Calculated properties

PBE0@PBE run on ordered Cd0.25Mg0.75Te in Cm finished: calculated minimum vertical band gap = 3.292 eV; vs expt.: Cd0.25Mg0.75Te (alloy, F-43m): band gap = 2.8 eV (film)
DFT-PBE run on ordered InP0.5Sb0.5 in R3m (remark: doubtful) finished: density of electronic states g(E) within roughly 0.2 eV on either side of the Fermi level = 0.059 states/eV per atom
PBE0@PBE run on SnO2 in P63mc, +4.5% biaxial strain in the (0001) plane finished: calculated minimum vertical band gap = 2.578 eV; vs expt.: unstrained SnO2 (P42/mnm): band gap = 3.5 eV (approximate)
DFT-PBEsol run on AgAuY2O4 in P-6m2 (remark: doubtful) finished: hole effective mass (harmonic mean over directions) = 0.708 m_e
DFT-PBE run on Sc2TiO5 in Cmc21 finished: volume per atom = 12.8 A^3/atom
vdW-DF run on ordered Sn0.2Si0.3Ge0.5 in I-4m2, +2.4% (001) biaxial strain, out-of-plane dimension fixed (remark: doubtful) finished: E_strain = 10.64 meV/atom
DFT (r2SCAN) run on ThSi2 in P6/mmm finished: density of electronic states g(E) within roughly 0.2 eV on either side of the Fermi level = 0.463 states/eV per atom, Fermi velocity averaged over the Fermi surface = 6.494 10⁵ m/s, relative total energy (I41/amd phase taken as zero) = -12.29 meV/atom
DFT-PBE run on MgPdF4 in Cmmm finished: crystal density = 4.409 g/cm³, average nearest-neighbour interatomic distance = 2.058 Å, lattice parameter a = 6.759 Å, b = 6.809 Å, cell length c = 3.384 Å, mean bond length between the Pd site and its 6 nearest neighbours = 2.182 Å